Tc5Si3 [I4/mcm], spin-orbit: if heavy by linear response in r²SCAN -> electron-phonon coupling λ 1.04
NdPt2B2C [I4/mmm, #139] by linear response in r²SCAN -> electron-phonon coupling λ 0.99
NaCl-type indium monophosphide, spin-orbit: if heavy by linear response in r²SCAN -> electron-phonon coupling λ 1.12
Nb4MoSiP2 [I4/mcm, #140], spin-orbit: if heavy by linear response in r²SCAN -> electron-phonon coupling λ 0.49
Y3InO [Pm-3m], spin-orbit: if heavy by linear response in r²SCAN -> electron-phonon coupling λ 0.41
LiSi3B2 [Cm, #8], spin-orbit: if heavy by linear response in r²SCAN -> electron-phonon coupling λ 0.75
Nb12RhGe3 [Fm-3, #202], spin-orbit: if heavy by linear response in r²SCAN -> electron-phonon coupling λ 0.98
LiMgCoB6 [Pmma, #51] by linear response in PBEsol -> electron-phonon coupling λ 0.50
TiNb4MoSn2 [Pm] by linear response in r²SCAN -> electron-phonon coupling λ 1.13
Zr5C4N [R-3m, #166] by linear response in r²SCAN -> electron-phonon coupling λ 0.37
Ti4CN3 [R-3m, #166] by linear response in r²SCAN -> electron-phonon coupling λ 0.60
pentaniobium trisilicide [I4/mcm, #140] by linear response in r²SCAN -> electron-phonon coupling λ 0.49
LiMo3N4 [R3m, #160] by linear response in r²SCAN -> electron-phonon coupling λ 0.62
magnesium diboride [Cmmm, #65] by linear response in r²SCAN -> electron-phonon coupling λ 0.49; vs observed: MgB2 (P6/mmm): electron–phonon coupling constant 0.89 (polycrystal, 87.7% dense, by McMillan's formula, McMillan formula with Tc = 39 K)
SmNi2B2C [I4/mmm, #139] by linear response in r²SCAN -> electron-phonon coupling λ 0.43
scandium monoselenide [P63/mmc, #194], spin-orbit: if heavy by linear response in r²SCAN -> electron-phonon coupling λ 0.34